GeNbY (No. 129); DFT (r2SCAN); volume: 21.2 Å³ per atom
Cl2S4TaTl5 (No. 38); r²SCAN+rVV10; volume: 30.7 Å³ per atom
YAg2SnS4 (I-4m2); DFT (r2SCAN); volume: 21.2 Å³ per atom
KMnSe2 (No. 2); r²SCAN+rVV10; volume: 28.6 Å³ per atom
C8H10N8O2 (No. 14); r²SCAN+rVV10; volume: 9.1 Å³ per atom; vs experiment: volume = 9.57 Å³/atom (173 K, diffraction)
As2CuLa2O2Rh (No. 115); DFT (r2SCAN); volume: 18.2 Å³ per atom
Sc2CuZn16 (R3m); DFT (r2SCAN); volume: 14.8 Å³ per atom
MgTe (P4/nmm); r²SCAN+rVV10; volume: 31.4 Å³ per atom; vs experiment: MgTe (P63mc): volume = 33.00 Å³/atom (diffraction)
ErKO12P4 (No. 4); DFT (r2SCAN); volume: 12.9 Å³ per atom; vs experiment: volume = 13.68 Å³/atom (diffraction)
Ag2ScZn (No. 119); DFT (r2SCAN); volume: 17.5 Å³ per atom
Ca4N2Pd (No. 63); DFT (r2SCAN); volume: 19.5 Å³ per atom
Co4Ge2Sc (No. 136); DFT (r2SCAN); volume: 13.4 Å³ per atom